crystal; space group; functional; shear modulus of elasticity [GPa]; Young's modulus of elasticity [GPa]; experiment
Ni47Ge16Si; I4/mmm, tetragonal; r²SCAN; 97; 252; -
pyrite-type iron diselenide; -; r²SCAN; 108; 251; -
YRb5O4; Pmmn, orthorhombic; r²SCAN; 8; 23; -
CdSb-type zinc monoantimonide; -; r²SCAN+rVV10; 36; 89; shear modulus 30.6 GPa (polycrystal, 295 K, from ultrasonic speeds and density), Young's modulus 80.6 GPa (single crystal, 300 K, Hill average of ultrasonic elastic constants)
Al5Ge; Cmmm, orthorhombic; GGA-PBEsol; 20; 54; -
GaLaSe2; Pm, monoclinic; r²SCAN+rVV10; 40; 100; -
CrSeBr (chromium selenide bromide); Pmmn, orthorhombic; r²SCAN+rVV10; 24; 58; -
FeW5B18; P3m1, trigonal; r²SCAN; 214; 506; -
OsZrSi; Pnma, orthorhombic; r²SCAN; 110; 281; -
Hg3Ca; P63/mmc, hexagonal; r²SCAN; 11; 30; -
AuScS2; R-3m; r²SCAN+rVV10; 17; 48; -
Ca6PtAg5; Cmmm; r²SCAN; 17; 44; -
Zr5NiBa24O36; P-3, trigonal; r²SCAN; 39; 101; -
TiCa16Si7O32; P1, triclinic; r²SCAN; 53; 137; -
MnPtSb6; C2/m; r²SCAN; 38; 91; -
ScVO4 (scandium vanadate); P2/c, monoclinic; r²SCAN; 44; 121; -
Ag3La2; Cmcm, orthorhombic; r²SCAN; 14; 38; -
ZnPt3La2Si4; P-4m2, tetragonal; r²SCAN; 64; 167; -
Tl2MgSe2; R-3m; r²SCAN+rVV10; 15; 37; -
K2Th2Se5; Cmcm; r²SCAN+rVV10; 14; 38; -
Li4Ni3Ti5O16; P1; r²SCAN+U+rVV10; 67; 173; -
Ni3Sb; Pm-3m, cubic; r²SCAN; 71; 190; -
CaCTeO5; Pbca, orthorhombic; r²SCAN; 33; 83; -
Ruddlesden–Popper V3Sr4O10; -; r²SCAN; 97; 244; -